DFT results

Task: estimate the r2SCAN result for YAu intermetallic (space group Cmcm).
Answer: G 17.7 GPa and modulus of elasticity 49.9 GPa

Task: estimate the r²SCAN+U result for Sr6Co3RuO12 (space group R32).
Answer: heat of formation -2.3 eV atom⁻¹

Task: estimate the r2SCAN result for KY2CuS4 (space group Cmcm).
Answer: atomic volume 23 A^3/atom
When it is measured, the volume is 22.50 Å³/atom (diffraction).

Task: estimate the r²SCAN+U result for the radium copper vanadium fluoride Ra2Cu2VF12 (space group P-1) (remark: the magnetic order is undecided).
Answer: magnetic moment per atom 0.1 μB/atom

Task: estimate the r2SCAN result for W3Re (space group Fm-3m).
Answer: atomic volume 16 A^3/atom

Q: What does r²SCAN+DMFT at 600 K, paramagnetic give for h-ditungsten trinitride (double counting: following, bands: r2scan, kelvin: 600)?
A: The E_g (DMFT, paramagnetic) is 0.0 eV, the mass renormalisation factor within DMFT is 1.03, the DMFT electronic specific heat coefficient per formula unit is 4.4 mJ/(mol K²), the long-time μ_loc (DMFT) is 0.00 Bohr magnetons and the instantaneous on-site magnetic moment m_inst (DMFT) is 1.611 Bohr magnetons.

Q: What does r²SCAN+U give for the lithium manganese chromium oxide Li24Mn7Cr5O36 (space group P1) (remark: the magnetic order is undecided)?
A: The largest atom-resolved magnetic moment is 2.62 Bohr magnetons, the saturation magnetic polarisation J_s is 0.61 T and the energy by which FM order is favored over the best competing order is 0.0 meV per magnetic atom.

Task: estimate the r2SCAN result for the lithium titanium cobalt silicide LiTiCoSi (space group F-43m).
Answer: heat of formation -0.6 eV atom⁻¹

Task: estimate the r2SCAN result for the titanium tantalum aluminum carbide Ti3TaAl2C2 (space group P3m1).
Answer: magnetic moment per atom 0.0 μB/atom

Q: What does r²SCAN+rVV10 give for the sodium magnesium hydride Na2MgH4 (space group I4/mmm)?
A: The calculated band gap is 4.1 eV.

Task: estimate the HSE06 result for the gadolinium scandium oxide Gd3ScO6 (space group Ia-3).
Answer: largest atom-resolved magnetic moment 6.87 Bohr magnetons, saturation magnetic polarisation J_s 0.00 T and energy by which FM order is favored over the best competing order -3 meV per magnetic atom

Task: estimate the r2SCAN result for the (01-15) surface plane of InF3 (indium fluoride) (space group R-3c).
Answer: surface energy γ 0.8 J/m²